Crystal & Symmetry & Case & Functional & Volume per atom [Å3/atom] & measured \\
\hline
zinc blende cobalt mononitride & - & under 12 GPa & HISS & 9 & - \\
tetragonal TaLiNaCsS$_4$ & I$\bar{4}$ & under 2 GPa & PBEsol & 25 & - \\
rocksaline MoMgN$_2$ & - & under 3 GPa & r2SCAN & 10 & MoMgN2 (P63/mmc) at ambient pressure: volume 9.68 Å³/atom (298 K, diffraction) \\
trigonal ordered GaTe$_{0.75}$Se$_{0.25}$ & P3m1 & under 1.5 GPa & PET-OMat-S+D3(BJ) (machine-learned potential) & 27 & - \\
gamma′-Ni3Al & Pm-3m & +1.6% biaxial strain in the (001) plane & MACE-MPA-0 (machine-learned potential) & 11 & - \\
YNi2Ge2 & I4/mmm & - & AM05 & 16 & - \\
Cu5Pd & R32 & - & r2SCAN & 12 & - \\
CaF2-type nickel disilicide & - & - & MACE-MPA-0 (machine-learned potential) & 13 & volume 13.17 Å³/atom (diffraction) \\
orthorhombic AgV & Pmma & - & optPBE-vdW & 16 & - \\
rhombohedral ordered Sn$_{0.5}$Ge$_{0.5}$ & R$\bar{3}$m & (0001) in-plane biaxial strain of +1% & PBEsol & 29 & - \\
orthorhombic Ag$_2$AsOF$_5$ & Imm2 & - & r2SCAN & 17 & - \\
tetragonal BeCdSSe & P$\bar{4}$m2 & - & PET-MAD-S 1.6 (machine-learned potential) & 21 & - \\